Simulation summary

1. MgMnO3 (No. 63): DFT (PBEsol) (remark: not the ground state) volume 13.5 A^3/atom
2. Y2AuMg (Fm-3m), -2% biaxial strain in the (111) plane: DFT (PBEsol) volume 23.3 A^3/atom
3. TiNi4Pt (No. 216), at 10 GPa: vdW-DF3-opt2 density of states N(E) averaged over approximately EF ± 0.2 eV 0.952 states/eV per atom
4. Li2HgSiSe4 (No. 5): PET-OMAD-S (machine-learned potential) volume 23.9 A^3/atom
5. Ag3VSe4 (No. 44): hybrid DFT (HSE06) net magnetic moment μ 0.08 μB/atom
6. Al2Si4Se11 (P-1): HSE06+D3 computed band gap Eg 2.53 eV
7. Ga5BP4Sb2 (No. 156): DFT (r2SCAN) density 4.689 g/cm3, mean NN distance 2.361 angstrom, lattice constant a 3.901 angstrom, lattice constant c 19.53 angstrom, average nearest-neighbor distance at the 4-coordinate B site 2.311 angstrom
8. CrNbN2 (No. 8): OFR2 net magnetic moment μ 0.00 μB/atom
9. Ni5B2 (No. 65), spins ferromagnetic: DFT (PBEsol) net magnetic moment μ 0.13 μB/atom
10. calcium titanate-type MgAl2O4: DFT (PBEsol) volume 8.6 A^3/atom [experimental value: MgAl2O4 (Fd-3m): volume = 9.87 Å³/atom (diffraction)]
11. In2Bi3Sb (P-6m2), -1.5% uniaxial strain along [0001]: DFT (r2SCAN) (remark: doubtful: the k-mesh, or the interpolation on it, may be too coarse) density of states N(E) averaged over approximately EF ± 0.2 eV 0.508 states/eV per atom, E_strain 1.804 meV atom⁻¹, σ_uniaxial (tensile > 0) -1.229 GPa
12. PbSeS (P4/mbm): DFT (r2SCAN) (remark: doubtful: the gap is so narrow that the bands may be crossed or inverted) computed band gap Eg 0.12 eV
13. Sc2IrAgAl4 (No. 38), -1.5% biaxial strain in the (010) plane, other dimensions held: DFT (r2SCAN) density of states N(E) averaged over approximately EF ± 0.2 eV 0.414 states/eV per atom, E_strain 6.579 meV atom⁻¹, average in-plane normal stress (+ tensile, − compressive) -4.032 GPa
14. NbCo2 (No. 194), +1.6% biaxial strain in the (0001) plane: DFT (r2SCAN) computed band gap Eg 0.00 eV [experimental value: unstrained NbCo2 (MgCu2 type, Fd-3m): band gap = 0 eV (a metal, no gap)]
15. Ag2BiSbS2Cl4 (No. 38): DFT (r2SCAN) conduction-band effective mass 0.39 m₀
16. La2YIn3S6 (No. 12): WC conduction-band effective mass 0.74 m₀
17. Zn4Pd6SnPb (No. 12): hybrid DFT (HSE06) volume 15.8 A^3/atom
18. Fr9Bi2Sb (No. 71), -2.25% biaxial strain in the (010) plane, other dimensions held: hybrid DFT (HSE06) mean NN distance 4.049 angstrom, shortest Fr nearest-neighbour distance 4.021 angstrom, first-shell Fr bond distance (max.) 4.923 angstrom
19. Eu6FeCoC8 (No. 2): PET-OMat-S (machine-learned potential) (remark: without LO-TO splitting) top zone-centre optical mode 1540 cm-1
20. MgAs2 (No. 64): LAK conduction-band effective mass 0.11 m₀
21. TaV2Si6 (No. 21), +3% biaxial strain in the (001) plane, other dimensions held: DFT (PBEsol) density of states N(E) averaged over approximately EF ± 0.2 eV 0.475 states/eV per atom, E_strain 30.47 meV atom⁻¹, average in-plane normal stress (+ tensile, − compressive) 11.59 GPa
22. YCo2NiGa4 (No. 166): DFT (r2SCAN) density of states N(E) averaged over approximately EF ± 0.2 eV 0.521 states/eV per atom
23. AuPF6 (No. 15): hybrid DFT (HSE06) computed band gap Eg 4.23 eV
24. Ce2O2Te (No. 139): DFT (r2SCAN) volume 21.3 A^3/atom [experimental value: volume = 21.57 Å³/atom (diffraction)]
25. ScAlN2 (No. 12): DFT (r2SCAN) computed Eg^dir 2.170 eV
26. GeSi6C3 (No. 160): rev-vdW-DF2 ΔEf 0.22 eV per atom
27. Ag2PbSSe2 (No. 36): PET-OMAD-S (machine-learned potential) bulk modulus B 49 GPa
28. InGaAl8As4P6 (No. 6), -0.75% biaxial strain in the (001) plane: GW (G0W0@PBEsol) computed band gap Eg 1.82 eV
29. Ir2Al3 (I4/mmm): DFT (r2SCAN) optical reflectance for 589 nm light 37.70 %, real part of the complex refractive index at 589 nm 3.347, extinction coefficient at 589 nm 1.610, real part of the complex refractive index at 193 nm 2.271, extinction coefficient at 193 nm 2.338
30. Ir3Al (No. 140), at 5 GPa: DFT (r2SCAN) lattice constant a 5.218 angstrom, lattice constant c 8.145 angstrom, density 18.08 g/cm3, mean NN distance 2.523 angstrom, shortest Al nearest-neighbour distance 2.494 angstrom, first-shell Al bond distance (max.) 2.609 angstrom
31. Pd2MnGa (No. 225), on the lattice of Co2MnGa: WC net magnetic moment μ 0.92 μB/atom
32. RuIrCo (No. 25): DFT (PBEsol) computed band gap Eg 0.00 eV